[DFT-r2SCAN] copper zinc tin sulphide in I-4, tetragonal: dE_g/dP = 38.9 meV/GPa, calculated bandgap volume deformation potential αV = -3.00 eV, calculated rate of change of the minimum vertical gap with the natural logarithm of volume = -3.00 eV, bulk modulus under hydrostatic loading = 77.2 GPa; vs experimental value: bulk modulus = 74 GPa (ordered kesterite, 300 K, high-pressure powder XRD)
[r2SCAN+U] BiNiCrO5 in P-1, triclinic: dE_g/dP = 9.5 meV/GPa, calculated bandgap volume deformation potential αV = -0.64 eV, calculated rate of change of the minimum vertical gap with the natural logarithm of volume = -0.42 eV, d(log moment)/d(log volume) = 0.13, bulk modulus under hydrostatic loading = 67.2 GPa
[DFT-r2SCAN] Ba2YInO5 in Cmc21, orthorhombic: dE_g/dP = 9.2 meV/GPa, calculated bandgap volume deformation potential αV = -0.73 eV, calculated rate of change of the minimum vertical gap with the natural logarithm of volume = -0.73 eV, bulk modulus under hydrostatic loading = 79.2 GPa
[r2SCAN+rVV10] Rb4P21I in Cmcm, orthorhombic: dE_g/dP = -153 meV/GPa, calculated bandgap volume deformation potential αV = 2.48 eV, calculated rate of change of the minimum vertical gap with the natural logarithm of volume = 1.58 eV, bulk modulus under hydrostatic loading = 16.2 GPa
[r2SCAN+U] CsVOF3 in Pbam, orthorhombic: dE_g/dP = -9.0 meV/GPa, calculated bandgap volume deformation potential αV = 0.26 eV, calculated rate of change of the minimum vertical gap with the natural logarithm of volume = 0.26 eV, d(log moment)/d(log volume) = 0.11, bulk modulus under hydrostatic loading = 29.6 GPa
[r2SCAN+U] BaIn2TiF8 in P2/m, monoclinic: dE_g/dP = -131 meV/GPa, calculated bandgap volume deformation potential αV = 3.68 eV, calculated rate of change of the minimum vertical gap with the natural logarithm of volume = 2.95 eV, bulk modulus under hydrostatic loading = 28.0 GPa
[DFT-r2SCAN] AgCd3Hf3F20 in P63/m, hexagonal: dE_g/dP = 6.4 meV/GPa, calculated bandgap volume deformation potential αV = -0.60 eV, calculated rate of change of the minimum vertical gap with the natural logarithm of volume = -0.55 eV, bulk modulus under hydrostatic loading = 93.4 GPa
[DFT-r2SCAN] SrCaSi in P4/nmm, tetragonal: dE_g/dP = -23.0 meV/GPa, calculated bandgap volume deformation potential αV = 0.79 eV, calculated rate of change of the minimum vertical gap with the natural logarithm of volume = 2.05 eV, bulk modulus under hydrostatic loading = 34.4 GPa
[r2SCAN+U] CoMnAlO4 in P4122: dE_g/dP = 0.4 meV/GPa, calculated bandgap volume deformation potential αV = -0.08 eV, calculated rate of change of the minimum vertical gap with the natural logarithm of volume = 0.11 eV, d(log moment)/d(log volume) = 0.73, bulk modulus under hydrostatic loading = 199 GPa
[DFT-r2SCAN] Ba4AgTa3O12 in Im-3m, cubic: dE_g/dP = -44.2 meV/GPa, calculated bandgap volume deformation potential αV = 6.39 eV, bulk modulus under hydrostatic loading = 144 GPa
[DFT-r2SCAN] LaAlSe2 in Pm: dE_g/dP = -20.9 meV/GPa, calculated bandgap volume deformation potential αV = 1.27 eV, calculated rate of change of the minimum vertical gap with the natural logarithm of volume = 0.05 eV, bulk modulus under hydrostatic loading = 60.9 GPa
[r2SCAN+rVV10] (NO2)BF4 in P21/c: dE_g/dP = 72.2 meV/GPa, calculated bandgap volume deformation potential αV = -1.42 eV, calculated rate of change of the minimum vertical gap with the natural logarithm of volume = -1.41 eV, bulk modulus under hydrostatic loading = 19.7 GPa
[r2SCAN+rVV10] CaBiBS4 in C2/m, monoclinic: dE_g/dP = -168 meV/GPa, calculated bandgap volume deformation potential αV = 4.20 eV, calculated rate of change of the minimum vertical gap with the natural logarithm of volume = 4.20 eV, bulk modulus under hydrostatic loading = 25.0 GPa
[DFT-r2SCAN] PrBS3 in Pna21 (remark: 4f levels left out): dE_g/dP = 4.1 meV/GPa, calculated bandgap volume deformation potential αV = -0.24 eV, calculated rate of change of the minimum vertical gap with the natural logarithm of volume = 0.85 eV, bulk modulus under hydrostatic loading = 58.7 GPa
[DFT-r2SCAN] tetragonal lutetium digermanate: dE_g/dP = 28.9 meV/GPa, calculated bandgap volume deformation potential αV = -4.55 eV, calculated rate of change of the minimum vertical gap with the natural logarithm of volume = -4.55 eV, bulk modulus under hydrostatic loading = 157 GPa
[DFT-r2SCAN] Pb2RhF7 in P21/c, monoclinic: dE_g/dP = -4.8 meV/GPa, calculated bandgap volume deformation potential αV = 0.28 eV, calculated rate of change of the minimum vertical gap with the natural logarithm of volume = 0.28 eV, bulk modulus under hydrostatic loading = 58.0 GPa